Calculations on Zr2PdPtCu2In2 (space group Pmmm) (2 + 2 superlattice) with optPBE-vdW yield an average volume per atom of 17.8 Å³/atom.

With DFT (PBEsol), we obtain for orthorhombic Cr₅Ge (space group Cmmm) an average volume per atom of 11.5 Å³/atom.

With HSE06 hybrid DFT, we obtain for trigonal GaInRb₂As₂H₂ (space group P3m1) (2 + 2 superlattice) an average volume per atom of 25.0 Å³/atom.

With DFT (PBEsol), we obtain for monoclinic SnPbCdZnK₂Rb₂ (space group Cm) (2 + 2 superlattice) an average volume per atom of 37.8 Å³/atom.

Calculations on monoclinic In₃AuPt (space group P2/c) (2 + 2 superlattice) with PET-MAD-S 1.6 (machine-learned potential) yield an average volume per atom of 21.4 Å³/atom.

With HSE06 hybrid DFT, we obtain for A-type lutetium sesquioxide an average volume per atom of 12.8 Å³/atom. In the lab, Lu2O3 (I213) shows a volume of 14.02 Å³/atom (diffraction).

With r2SCAN meta-GGA, we obtain for Ti2TaNbBi2 (space group P21/m) (2 + 2 superlattice) an average volume per atom of 19.7 Å³/atom.

Calculations on C15 Co₂Ti with DFT (PBEsol) yield an average volume per atom of 11.7 Å³/atom. Experimentally, it has a volume of 12.55 Å³/atom (diffraction).

Calculations on orthorhombic AlZr₂ (space group Cmcm) with DFT (PBEsol) yield an average volume per atom of 20.0 Å³/atom.

With DFT (PBEsol), we obtain for BaSrNi6 (space group R-3m) (2 + 2 superlattice) an average volume per atom of 18.1 Å³/atom.

Calculations on Fe2KSe2 (space group I4/mmm) with DFT (PBEsol) yield an average volume per atom of 19.8 Å³/atom.

Calculations on Nb3Ta2Mo2 (space group R-3m) with r²SCAN+D3(BJ) yield an average volume per atom of 17.0 Å³/atom.

Calculations on NbRuO4 (space group Cmmm) (1 + 1 superlattice) with DFT-LDA yield an average volume per atom of 10.8 Å³/atom.

Calculations on hexagonal Ni₃Cu₃Ta₂ (space group P6̄m2) with DFT (PBEsol) yield an average volume per atom of 12.5 Å³/atom.

Calculations on monoclinic V₆TiHf (space group P2₁/m) (2 + 2 superlattice) with r2SCAN meta-GGA yield an average volume per atom of 14.9 Å³/atom.

Calculations on SnGeO4 (space group I-4m2) with SevenNet-l3i5 (machine-learned potential) yield an average volume per atom of 12.6 Å³/atom.

With r²SCAN+rVV10, we obtain for orthorhombic IrAgBa₂S₄ (space group Amm2) (2 + 2 superlattice) an average volume per atom of 25.4 Å³/atom.

Calculations on tetragonal CdTi₂ (space group I4/mmm) with PET-OMAD-S (machine-learned potential) yield an average volume per atom of 17.6 Å³/atom. Experiment gives it a volume of 18.36 Å³/atom (diffraction).

With N12, we obtain for Pd2NiPtSi2 (space group P21/m) (2 + 2 superlattice) an average volume per atom of 13.6 Å³/atom.

Calculations on trigonal MoCrP₂ (space group P3̄m1) (1 + 1 superlattice) with r²SCAN-L yield an average volume per atom of 13.5 Å³/atom.

Calculations on NaCdInS3 (space group Cm) with PET-OMat-S (machine-learned potential) yield an average volume per atom of 27.2 Å³/atom.

With PET-OMAD-S (machine-learned potential), we obtain for zincblende gallium(III) antimonide an average volume per atom of 28.5 Å³/atom.

With PET-OMat-S (machine-learned potential), we obtain for cubic InPd₃ (space group Pm3̄m) an average volume per atom of 16.4 Å³/atom.

With r2SCAN meta-GGA, we obtain for TaNbN2 (space group Pmma) (3 + 3 superlattice) an average volume per atom of 10.6 Å³/atom.